DFT results

Ag2ZrCl6 (R-3, no. 148), -2% biaxial strain in the (0001) plane
functional: LDA
calculated minimum direct band gap: 2.488 eV

AlB2N3 (P3m1, no. 156)
functional: MN12-SX
calculated minimum direct band gap: 5.933 eV

ZnMoO4 (P21/c), -0.5% biaxial strain in the (001) plane
functional: r2SCAN
calculated minimum direct band gap: 4.622 eV
measured: unstrained ZnMoO4 (wolframite, P2/c): band gap 3.22 eV

ScGe2InSeS4 (Cm, no. 8)
functional: HSE06
calculated minimum direct band gap: 1.565 eV

La3YIn4S12 (Pm)
functional: DSH
calculated minimum direct band gap: 2.832 eV

YZnPO (P4/nmm, no. 129)
functional: HSE06
calculated minimum direct band gap: 2.056 eV

Ag2AuTlTiSe4 (P-42m, no. 111), on the lattice of Ag2AuTlTiS4
functional: HSE06
calculated minimum direct band gap: 2.584 eV

RbLiMgS2 (I-4m2, no. 119)
functional: PBEsol
calculated minimum direct band gap: 3.318 eV

cubic KTaO3, +1.2% uniaxial strain along [001]
functional: GW (G₀W₀@PBE)
calculated minimum direct band gap: 4.075 eV
measured: unstrained KTaO3 (Pm-3m): smallest direct gap 4.35 eV (single crystal, spectroscopic ellipsometry)

CsKRb2Ag4Te4 (I4mm, no. 107)
functional: AM05
calculated minimum direct band gap: 0.837 eV

CaIn2PbBr6 (R3, no. 146), +1.5% uniaxial strain along [0001]
functional: HSE06
calculated minimum direct band gap: 3.878 eV

Sn2Ge3S2Te3 (Cm, no. 8), -0.5% uniaxial strain along [100]
functional: HSE06
calculated minimum direct band gap: 0.804 eV
energy difference ΔE with respect to the unstrained lattice: 0.054 meV per atom
uniaxial tensile stress (negative in compression): -0.145 GPa

AlIn3NP3 (Cm, no. 8)
functional: PBE0
calculated minimum direct band gap: 1.106 eV

Fr3Cs3H2Cl4 (C2/m)
functional: HSE06
calculated minimum direct band gap: 3.897 eV

Fr2Tl2I3Br (Pm, no. 6), -1% uniaxial strain along [001]
functional: LC-ωPBE
calculated minimum direct band gap: 8.343 eV

ZnO (P4_2/mnm, no. 136), +2.4% uniaxial strain along [001], other dimensions held
functional: GW (G₀W₀@PBEsol)
calculated minimum direct band gap: 2.162 eV
measured: unstrained ZnO (wurtzite, P63mc): band gap 3.44 eV (direct, low temperature)

LiBrF6 (R-3m, no. 166)
functional: AM05
calculated minimum direct band gap: 3.676 eV

CsTiO6I (P312, no. 149), -3% biaxial strain in the (0001) plane, other dimensions held
functional: PBEsol0
calculated minimum direct band gap: 4.712 eV

SrLu2O4 (Fd-3m, no. 227), on the lattice of CaLu2O4
functional: DD-RSH-CAM
calculated minimum direct band gap: 7.121 eV

Sr3CaS4 (Pm-3m)
functional: DD-RSH-CAM
calculated minimum direct band gap: 4.247 eV

AgCd2InSe4 (I-42m, no. 121)
functional: PBEsol
remark: doubtful: the gap is so narrow that the bands may be crossed or inverted
calculated minimum direct band gap: 0.118 eV

CuIn3Sb2Te2 (P-4m2), -1% uniaxial strain along [100]
functional: HSE06
calculated minimum direct band gap: 0.522 eV

KSnFI2 (P2_1/m, no. 11)
functional: optB88-vdW
calculated minimum direct band gap: 2.462 eV

Sn5C4Ge (I-4, no. 82)
functional: r2SCAN
calculated minimum direct band gap: 0.483 eV